[DD-r2SCANH with spin-orbit coupling] LaTaF8 [P-4, tetragonal]: DD-r2SCANH minimum direct gap minus fundamental gap = 0.06 eV
[DFT-r2SCAN] TmAu3 [Pmmn, orthorhombic]: volume = 19.1 Å^3/atom; vs measured: volume 18.83 Å³/atom (diffraction)